[HSE06+D3] Mg4ZnO5 (space group I4/m, no. 87): theoretical direct band gap = 6.08 eV, volumetric mass density = 4.45 g/cm3, energy above the convex hull of competing phases = 13 meV atom⁻¹
[HSEsol] Cu3TaTe2Se2 (space group Cmm2): theoretical direct band gap = 2.48 eV, theoretical band gap with SOC = 1.78 eV, volumetric mass density = 6.73 g/cm3, energy above the convex hull of competing phases = 1 meV atom⁻¹
[hybrid DFT (HSE06)] KHS2O7 (potassium hydrogen disulfate) (space group P2_1/c, no. 14): theoretical direct band gap = 7.61 eV
[hybrid DFT (HSE06)] 2-manganese tetraphosphide: theoretical direct band gap = 1.70 eV; vs observed: MnP4 (monoclinic 8-layer (8L), C2/c): band gap 0.28 eV (single crystal, thermal gap, twice the resistivity activation energy, resistivity vs temperature)
[hybrid DFT (HSE06)] IrSbS (space group Pca2_1, no. 29): theoretical direct band gap = 2.36 eV, volumetric mass density = 10.44 g/cm3, energy above the convex hull of competing phases = -117 meV atom⁻¹; vs observed: IrSbS (tolovkite, P213): density 10.5 g/cm³ (calculated from X-ray cell)
[hybrid DFT (HSE06)] orthorhombic CsCaI3 (space group Pnma): theoretical direct band gap = 5.14 eV
[hybrid DFT (HSE06)] LiNbO3-type lithium tantalate: theoretical direct band gap = 5.44 eV, theoretical band gap with SOC = 5.30 eV, volumetric mass density = 7.46 g/cm3, energy above the convex hull of competing phases = -38 meV atom⁻¹; vs observed: smallest direct gap 4.9 eV (298 K), band gap 4.6 eV, density 7450 kg/m³ (single crystal, trigonal 3m)
[hybrid DFT (HSE06)] InSn2I5 (space group I4/mcm): theoretical direct band gap = 2.01 eV, theoretical band gap with SOC = 1.72 eV
[hybrid DFT (HSE06)] Sc2S3 (scandium sesquisulfide) (space group Fddd, no. 70): theoretical direct band gap = 2.02 eV; vs observed: band gap 2.8 eV
[hybrid DFT (HSE06)] NaGaO2 (space group Pna21): theoretical direct band gap = 4.66 eV, theoretical band gap with SOC = 4.65 eV
[hybrid DFT (HSE06)] Cd5Te4Se (space group P3m1): theoretical direct band gap = 1.17 eV, theoretical band gap with SOC = 0.87 eV; vs observed: Cd5Te4Se (alloy, F-43m): band gap 1.43 eV (photoluminescence)
[hybrid DFT (HSE06)] Ag2HgSiO4 (space group Fmm2, no. 42): theoretical direct band gap = 1.51 eV
[hybrid DFT (HSE06)] KInO2 (space group R-3m, no. 166): theoretical direct band gap = 3.95 eV
[hybrid DFT (HSE06)] Tm2S3 (space group P21/m) (remark: 4f levels left out): theoretical direct band gap = 1.98 eV
[hybrid DFT (HSE06)] Ca2ZnAs2 (space group Ibam, no. 72): theoretical direct band gap = 1.33 eV, theoretical band gap with SOC = 0.84 eV
[hybrid DFT (HSE06)] GaAl2P3 (space group Cc, no. 9): theoretical direct band gap = 2.63 eV, theoretical band gap with SOC = 2.26 eV
[hybrid DFT (HSE06)] Ag2HgSnTeS3 (space group Cm, no. 8): theoretical direct band gap = 0.66 eV, theoretical band gap with SOC = 0.65 eV
[hybrid DFT (HSE06)] MgGe2O5 (space group P-1, no. 2): theoretical direct band gap = 4.81 eV
[r2SCAN+U] MgFeSiO4 (space group Pnma): theoretical direct band gap = 3.02 eV
[hybrid DFT (HSE06)] InTaO3 (space group C2/m, no. 12): theoretical direct band gap = 2.49 eV
[hybrid DFT (HSE06)] In5As3S3 (space group Cm): theoretical direct band gap = 1.44 eV, theoretical band gap with SOC = 1.39 eV
[hybrid DFT (HSE06)] NaC5H2O5N3·2H2O (space group P2_1/m, no. 11): theoretical direct band gap = 3.47 eV, volumetric mass density = 1.60 g/cm3, energy above the convex hull of competing phases = 460 meV atom⁻¹
[hybrid DFT (HSE06)] zircon-type praseodymium orthovanadate (remark: 4f levels left out): theoretical direct band gap = 4.53 eV; vs observed: band gap 3.06 eV (optical absorption)
[hybrid DFT (HSE06)] LaBr2F (space group P6_3/mmc, no. 194): theoretical direct band gap = 5.11 eV, theoretical band gap with SOC = 4.98 eV